First-principles data

| formula | space group | system | theory | result | expt. |
|---|---|---|---|---|---|
| orthorhombic CoNiSn3 | Pnma | - | DFT-r2SCAN | atomic volume 18.5 A^3/atom | - |
| rhombohedral MgPt(BO3)2 | R-3 | - | DFT-r2SCAN | crystal density 6.07 g/cm^3; energy relative to competing phases 1 meV/atom; cohesive energy (E_coh) 5.81 eV atom⁻¹ | - |
| tetragonal Ta28HgTe4Se4 | I4/mmm | - | r²SCAN+rVV10 | enthalpy of formation -0.26 eV atom⁻¹ | - |
| CaF2-type NiSi2 | - | temperature: 1200 | PET-MAD, by classical dynamics at 300 K | linear thermal expansivity at 300 K by molecular dynamics using a universal machine-learned force field 15.1 ppm/K | - |
| (001)-oriented orthorhombic NiTi11O24 surface | Pmma | on: cation | DFT-r2SCAN | cation-site H2O adsorption energy -1.26 eV; cation-site NH3 adsorption energy -1.98 eV; relative energy of adsorption ΔEad(H2O) − ΔEad(NH3) at a surface metal or metalloid ion 0.72 eV | - |
| (0001)-oriented trigonal TiNb2S6 surface | P-3m1 | - | RPBE | RPBE ΔE_ads(*H) -0.07 eV | - |
| monoclinic HfTa3N6 | P21/m | dilute solid solution of oxygen | DFT-r2SCAN | E_sol(O_N) -3.53 eV; enthalpy of solution of O substituting for N at the solubility limit 0.91 eV; ΔV per O-for-N substitution -0.2 Å³ | - |
| Li16Zn8Al16Se37S2 | P1 | neutral Zn vacancy | r²SCAN+rVV10 | change in total cell magnetization due to one vacancy 0.00 Bohr magnetons | - |
| cubic CaNi7Pt56 | Fm-3m | - | DFT-r2SCAN | highest magnetic moment on any atom 1.25 Bohr magnetons; volume magnetization μ0M 0.24 T; spin polarization ratio at the Fermi energy (absolute value) 21 %; min(E_non-FM) − EFM 20 meV per magnetic atom | - |
| tetragonal CaNi4B4 | P42/n | - | DFT-r2SCAN | enthalpy of formation -0.35 eV atom⁻¹ | - |
| tetragonal BaPdSnS4 | I4/mcm | - | an optimally tuned hybrid (PBE-based) | tuned short-range Fock exchange fraction α 27.7 %; spread of the Wannier function used for tuning 2.22 Å² | - |
| Tl(IO3)(SeO4) | P1 | - | r²SCAN+rVV10 | net magnetic moment μ 0.00 μB per atom | - |
| triclinic CsSeS | P-1 | - | Slack's formula on r²SCAN+rVV10's elastic constants | lattice thermal conductivity at 300 K from the Slack model 0.1 W/m-K | - |
| GaS | C2/m | - | DFT-HSE06 | theoretical minimum direct band gap 2.91 eV; theoretical Eg (with SOC) 2.88 eV | GaS (P63/mmc): smallest direct gap 2.92 eV (modulated reflectance at room temperature); GaS (hexagonal, P63/mmc): band gap 2.59 eV (indirect) |
| tetragonal Ta3Ru | P4/nmm | pH: 7 | a Pourbaix diagram (r²SCAN, with tabulated energies of ions and oxides) | energy above the Pourbaix hull at pH = 7 and E = 0 V 2.52 eV atom⁻¹; dissolved plus gaseous atom fraction on an O- and H-free basis (pH = 7, E = 0 V) 0.00 %; volume of oxygen-bearing solid decomposition products relative to the original volume at 0 V and pH 7 1.9 | - |
| orthorhombic LiHf4Ta14Re16Bi4 | Amm2 | - | DFT-r2SCAN | net magnetic moment μ 0.00 μB per atom | - |
| monoclinic Ga2O3 | C2/m | - | r²SCAN+rVV10 | enthalpy of formation -2.07 eV atom⁻¹ | Ga2O3 (monoclinic, C2/m): formation enthalpy -1089.1 kJ/mol (298 K) |
| Zr3Si2S | Pmmn | - | DFT-r2SCAN | crystal density 5.65 g/cm^3; cohesive energy (E_coh) 6.10 eV atom⁻¹; density of states at the Fermi level 0.374 per eV per atom | - |
| (113)-oriented monoclinic Sc8ThGe2S8 surface | P2/m | - | DFT-r2SCAN | E_vac − EF 3.24 eV | - |
| rhombohedral ordered CaTe0.8S0.2 | R-3m | - | r²SCAN+rVV10 | bulk elastic modulus 45 GPa | - |
| rhombohedral Bi8Te3 | R-3m | - | r²SCAN+D4 | bulk elastic modulus 32 GPa | - |
| triclinic Rb2MgS3 | P-1 | ISPIN = 1 | r²SCAN+rVV10 | atomic volume 29.4 A^3/atom | - |
| hexagonal Sr2N | P63mc | - | r²SCAN+rVV10 | barrier height for layer gliding 0.28 meV Å⁻²; sliding energy barrier (higher value if there are two interlayer gaps) 0.28 meV Å⁻² | - |
| orthorhombic Al2GeSb2SiO12 | Cmm2 | - | r²SCAN+rVV10 | splitting between the lowest and next conduction bands at the conduction band minimum 1.62 eV; minimum splitting between the top two valence bands near the VBM 0.52 eV; effective hole mass mh* along the direction of smallest mass 1.26 m_e; hole effective mass in the heaviest direction 2.19 m_e; abs(Ev↑ − Ev↓) 0.00 eV; separation ΔE between the top valence band and the next lower band at the hole band edge 0.76 eV | - |